Calculated properties

tetragonal trilithium vanadate (Li3VO4) in I-42m by r2SCAN -> position of the strongest Raman peak above 50 cm⁻¹ 839 cm⁻¹, dS/dΩ of the strongest Raman line with ω > 50 cm⁻¹ 172.3 10⁻⁹ per cm and steradian, Raman efficiency summed over all non-longitudinal modes above 50 cm⁻¹ 334.4 10⁻⁹ per cm and steradian, integrated intensity of the strongest Raman peak relative to the total above 50 cm⁻¹ (LO modes excluded) 52 %, maximum phonon frequency ω_max at the Gamma point (no NAC) 839 cm⁻¹ [experimental value: Li3VO4 (Pmn21): highest zone-centre phonon = 884 cm⁻¹ (powder, infrared absorption)]
monoclinic HgC2H6 in P21/c by r2SCAN+D4 -> position of the strongest Raman peak above 50 cm⁻¹ 512 cm⁻¹, dS/dΩ of the strongest Raman line with ω > 50 cm⁻¹ 572.9 10⁻⁹ per cm and steradian, Raman efficiency summed over all non-longitudinal modes above 50 cm⁻¹ 2136.9 10⁻⁹ per cm and steradian, integrated intensity of the strongest Raman peak relative to the total above 50 cm⁻¹ (LO modes excluded) 27 %, maximum phonon frequency ω_max at the Gamma point (no NAC) 3119 cm⁻¹
corundum-type dicobalt trioxide by r2SCAN+U (remark: with a line 96% as strong at 639 cm⁻¹) -> position of the strongest Raman peak above 50 cm⁻¹ 468 cm⁻¹